a learned potential, quasi-harmonic to first order, on a structure that the potential relaxed and DFT didn't run on LuNiC2 (Amm2) finished: mean linear thermal expansion at 300 K by a learned potential = 7.9 10⁻⁶/K, mean linear thermal expansion from 300 to 1000 K by a learned potential = 9.2 10⁻⁶/K, mean Grüneisen parameter at 300 K by a learned potential = 1.43, thermal pressure coefficient at 300 K by a learned potential = 3.87 MPa/K, thermal expansion along a at 300 K by a learned potential = 12.4 10⁻⁶/K, thermal expansion along b at 300 K by a learned potential = 3.7 10⁻⁶/K
a learned potential, quasi-harmonic to first order, on a structure that the potential relaxed and DFT didn't run on LuGaTe2 (Fd-3m) finished: mean linear thermal expansion at 300 K by a learned potential = 17.3 10⁻⁶/K, mean linear thermal expansion from 300 to 1000 K by a learned potential = 17.6 10⁻⁶/K, mean Grüneisen parameter at 300 K by a learned potential = 1.51, thermal pressure coefficient at 300 K by a learned potential = 2.06 MPa/K, thermal expansion along a at 300 K by a learned potential = 17.3 10⁻⁶/K, thermal expansion along b at 300 K by a learned potential = 17.3 10⁻⁶/K
a learned potential, quasi-harmonic to first order, on a structure that the potential relaxed and DFT didn't run on NaLiTe (P4/nmm) finished: mean linear thermal expansion at 300 K by a learned potential = 33.1 10⁻⁶/K, mean Grüneisen parameter at 300 K by a learned potential = 1.64, thermal pressure coefficient at 300 K by a learned potential = 2.57 MPa/K, thermal expansion along a at 300 K by a learned potential = 34.0 10⁻⁶/K, thermal expansion along b at 300 K by a learned potential = 34.0 10⁻⁶/K, thermal expansion along c at 300 K by a learned potential = 31.4 10⁻⁶/K
a learned potential, quasi-harmonic to first order, on a structure that the potential relaxed and DFT didn't run on Rh3Sn7 (Im-3m) finished: mean linear thermal expansion at 300 K by a learned potential = 11.8 10⁻⁶/K, mean linear thermal expansion from 300 to 1000 K by a learned potential = 12.2 10⁻⁶/K, mean Grüneisen parameter at 300 K by a learned potential = 2.09, thermal pressure coefficient at 300 K by a learned potential = 4.09 MPa/K, thermal expansion along a at 300 K by a learned potential = 11.8 10⁻⁶/K, thermal expansion along b at 300 K by a learned potential = 11.8 10⁻⁶/K
a learned potential, quasi-harmonic to first order, on a structure that the potential relaxed and DFT didn't run on BaZn2Ge2O7 (Cmcm) finished: mean linear thermal expansion at 300 K by a learned potential = 1.1 10⁻⁶/K, mean linear thermal expansion from 300 to 1000 K by a learned potential = 2.3 10⁻⁶/K, mean Grüneisen parameter at 300 K by a learned potential = 0.14, thermal pressure coefficient at 300 K by a learned potential = 0.30 MPa/K, thermal expansion along a at 300 K by a learned potential = 6.2 10⁻⁶/K, thermal expansion along b at 300 K by a learned potential = -15.7 10⁻⁶/K
a learned potential, quasi-harmonic to first order, on a structure that the potential relaxed and DFT didn't run on Y2MgRh (Fm-3m) finished: mean linear thermal expansion at 300 K by a learned potential = 13.2 10⁻⁶/K, mean linear thermal expansion from 300 to 1000 K by a learned potential = 13.6 10⁻⁶/K, mean Grüneisen parameter at 300 K by a learned potential = 1.68, thermal pressure coefficient at 300 K by a learned potential = 2.96 MPa/K, thermal expansion along a at 300 K by a learned potential = 13.2 10⁻⁶/K, thermal expansion along b at 300 K by a learned potential = 13.2 10⁻⁶/K
a learned potential, quasi-harmonic to first order, on a structure that the potential relaxed and DFT didn't run on MgPd6SnB (P4/nmm) finished: mean linear thermal expansion at 300 K by a learned potential = 11.3 10⁻⁶/K, mean linear thermal expansion from 300 to 1000 K by a learned potential = 11.9 10⁻⁶/K, mean Grüneisen parameter at 300 K by a learned potential = 2.15, thermal pressure coefficient at 300 K by a learned potential = 5.58 MPa/K, thermal expansion along a at 300 K by a learned potential = 11.5 10⁻⁶/K, thermal expansion along b at 300 K by a learned potential = 11.5 10⁻⁶/K
a learned potential, quasi-harmonic to first order, on a structure that the potential relaxed and DFT didn't run on La4Pb3 (I-43d) finished: mean linear thermal expansion at 300 K by a learned potential = 11.0 10⁻⁶/K, mean linear thermal expansion from 300 to 1000 K by a learned potential = 11.2 10⁻⁶/K, mean Grüneisen parameter at 300 K by a learned potential = 1.43, thermal pressure coefficient at 300 K by a learned potential = 1.73 MPa/K, thermal expansion along a at 300 K by a learned potential = 11.0 10⁻⁶/K, thermal expansion along b at 300 K by a learned potential = 11.0 10⁻⁶/K
a learned potential, quasi-harmonic to first order, on a structure that the potential relaxed and DFT didn't run on K5Sr2P3 (P63mc) finished: mean linear thermal expansion at 300 K by a learned potential = 22.7 10⁻⁶/K, mean Grüneisen parameter at 300 K by a learned potential = 1.28, thermal pressure coefficient at 300 K by a learned potential = 1.65 MPa/K, thermal expansion along a at 300 K by a learned potential = 23.1 10⁻⁶/K, thermal expansion along b at 300 K by a learned potential = 23.1 10⁻⁶/K, thermal expansion along c at 300 K by a learned potential = 21.8 10⁻⁶/K
a learned potential, quasi-harmonic to first order, on a structure that the potential relaxed and DFT didn't run on Yb4Pd7Ge6 (Im-3m) finished: mean linear thermal expansion at 300 K by a learned potential = 13.2 10⁻⁶/K, mean linear thermal expansion from 300 to 1000 K by a learned potential = 13.5 10⁻⁶/K, mean Grüneisen parameter at 300 K by a learned potential = 1.87, thermal pressure coefficient at 300 K by a learned potential = 4.28 MPa/K, thermal expansion along a at 300 K by a learned potential = 13.2 10⁻⁶/K, thermal expansion along b at 300 K by a learned potential = 13.2 10⁻⁶/K
a learned potential, quasi-harmonic to first order, on a structure that the potential relaxed and DFT didn't run on Zr5CSb3 (P63/mcm) finished: mean linear thermal expansion at 300 K by a learned potential = 8.7 10⁻⁶/K, mean linear thermal expansion from 300 to 1000 K by a learned potential = 9.1 10⁻⁶/K, mean Grüneisen parameter at 300 K by a learned potential = 1.74, thermal pressure coefficient at 300 K by a learned potential = 3.39 MPa/K, thermal expansion along a at 300 K by a learned potential = 6.6 10⁻⁶/K, thermal expansion along b at 300 K by a learned potential = 6.6 10⁻⁶/K
PET-OMAD, quasi-harmonic to first order (on a structure that the potential relaxed and DFT didn't) run on scandium arsenide (Fm-3m) finished: mean linear thermal expansion at 300 K by a learned potential = 12.2 10⁻⁶/K, mean linear thermal expansion from 300 to 1000 K by a learned potential = 12.9 10⁻⁶/K, mean Grüneisen parameter at 300 K by a learned potential = 1.59, thermal expansion along a at 300 K by a learned potential = 12.2 10⁻⁶/K, thermal expansion along b at 300 K by a learned potential = 12.2 10⁻⁶/K, thermal expansion along c at 300 K by a learned potential = 12.2 10⁻⁶/K
PET-OMAD, quasi-harmonic to first order (on a structure that the potential relaxed and DFT didn't) run on hafnium monoxide (P-62m) finished: mean linear thermal expansion at 300 K by a learned potential = 7.4 10⁻⁶/K, mean Grüneisen parameter at 300 K by a learned potential = 1.85, thermal expansion along a at 300 K by a learned potential = -9.3 10⁻⁶/K, thermal expansion along b at 300 K by a learned potential = -9.3 10⁻⁶/K, thermal expansion along c at 300 K by a learned potential = 40.8 10⁻⁶/K
a learned potential, quasi-harmonic to first order, on a structure that the potential relaxed and DFT didn't run on GdCo3B2 (P6/mmm) finished: mean linear thermal expansion at 300 K by a learned potential = 8.7 10⁻⁶/K, mean Grüneisen parameter at 300 K by a learned potential = 1.61, thermal pressure coefficient at 300 K by a learned potential = 5.08 MPa/K, thermal expansion along a at 300 K by a learned potential = 3.4 10⁻⁶/K, thermal expansion along b at 300 K by a learned potential = 3.4 10⁻⁶/K, thermal expansion along c at 300 K by a learned potential = 19.5 10⁻⁶/K
a learned potential, quasi-harmonic to first order, on a structure that the potential relaxed and DFT didn't run on NaBF4 (P6222) finished: mean linear thermal expansion at 300 K by a learned potential = 36.4 10⁻⁶/K, mean Grüneisen parameter at 300 K by a learned potential = 1.28, thermal pressure coefficient at 300 K by a learned potential = 2.76 MPa/K, thermal expansion along a at 300 K by a learned potential = 17.2 10⁻⁶/K, thermal expansion along b at 300 K by a learned potential = 17.2 10⁻⁶/K, thermal expansion along c at 300 K by a learned potential = 74.8 10⁻⁶/K; vs expt.: NaBF4 (Cmcm): linear thermal expansion coefficient 84.3 10⁻⁶/K (293 to 513 K, synchrotron powder XRD), linear thermal expansion coefficient 24.9 10⁻⁶/K (along c, 293 to 513 K, synchrotron powder XRD)
PET-OMat, quasi-harmonic to first order (on a structure that the potential relaxed and DFT didn't) run on Dy2Si2As (P63/mmc) finished: mean linear thermal expansion at 300 K by a learned potential = 13.4 10⁻⁶/K, mean linear thermal expansion from 300 to 1000 K by a learned potential = 14.1 10⁻⁶/K, mean Grüneisen parameter at 300 K by a learned potential = 1.82, thermal expansion along a at 300 K by a learned potential = 14.0 10⁻⁶/K, thermal expansion along b at 300 K by a learned potential = 14.0 10⁻⁶/K, thermal expansion along c at 300 K by a learned potential = 12.3 10⁻⁶/K